Calculated properties

Be2Sn2P3As (C2) (-1.2% biaxial strain in the (001) plane) was studied in DD-r²SCANH, where its computed energy gap equals 1.54 eV.

SnSi₃ (No. 160) was studied in rSCAN, where its computed energy gap equals 0.34 eV.

Ca₂CdNi₂ (No. 71) was studied in PET-OMat-S (machine-learned potential), where its formation energy from the elements equals -0.21 eV/atom.

Within LDA, ZnAg6Al (P-6m2) (remark: doubtful: it includes the strain energy of another functional's geometry) is found to have a formation energy from the elements of -0.05 eV/atom.

Within vdW-DF2, SrSn₂N₂ (No. 166) is found to have a V/N of 22.1 Å^3/atom.

Within PET-OMat-S (machine-learned potential), MgNi₂O₃ (No. 12) is found to have a V/N of 9.5 Å^3/atom.

Within MACE-MPA-0 (machine-learned potential), AuZn₅ (No. 189) (-1.5% biaxial strain in the (0001) plane) is found to have a ΔE vs. the undeformed cell of 1.465 meV per atom and an average in-plane stress (σ_xx + σ_yy)/2 (tensile > 0) of -1.016 GPa.

Within PBEsol, MoNi₃Al₂ (No. 123) (remark: without LO-TO splitting) is found to have a highest-frequency Γ mode without LO–TO splitting of 330 cm-1.

Within r2SCAN, Eu₂O₂Se (No. 164) (-2% uniaxial strain along [11-20]) is found to have a V/N of 18.5 Å^3/atom.

Zn2Si2P3Sb (C2) was studied in r2SCAN, where its harmonic average of the effective mass of holes over crystal directions equals 0.232 mₑ.

Within HSE06, La₂Sn₃SiSb₂ (No. 69) is found to have a formation energy from the elements of -0.49 eV/atom.

RuGa₂ (No. 70) (+1.5% biaxial strain in the (001) plane) was studied in r2SCAN, where its cell parameter a equals 4.799 Å, its unit cell dimension b equals 8.312 Å, its lattice parameter c equals 8.604 Å, its ρ equals 9.310 g cm⁻³, its mean NN distance equals 2.550 Å and its shortest Ga–X distance (X in the first shell) equals 2.550 Å. Measurements on RuGa2 (orthorhombic TiSi2 type, Fddd) find a = 8.19, c = 8.712 Å (ceramic, powder XRD, on the paper's own axes).

LaY₃ (No. 187) (on the lattice of LaSc3) was studied in PBEsol, where its basal-plane ρλ equals 11.50 10⁻¹⁶ Ω m² and its ρλ along the c-axis equals 8.931 10⁻¹⁶ Ω m².

Within PET-OMat-S (machine-learned potential), NaPSe₂ (No. 166) is found to have an elastic stiffness constant C44 of 22.43 GPa, a Poisson's ratio (Voigt–Reuss–Hill average) of 0.239, a longitudinal sound velocity v_l (polycrystalline) of 4.363 km/s, a S-wave velocity of the polycrystalline material of 2.555 km/s and a Debye temperature (elastic) of 300.4 K.

Within HSE06, LiCuSe (No. 187) is found to have a computed lowest direct bandgap of 1.336 eV.

Si-III (+3% uniaxial strain along [001], other dimensions held) was studied in MACE-MPA-0 (machine-learned potential) (remark: without LO-TO splitting), where its highest-frequency Γ mode without LO–TO splitting equals 324 cm-1. In experiments on unstrained Si (Fd-3m), the highest zone-centre phonon is 523 cm⁻¹ (298 K, Raman scattering).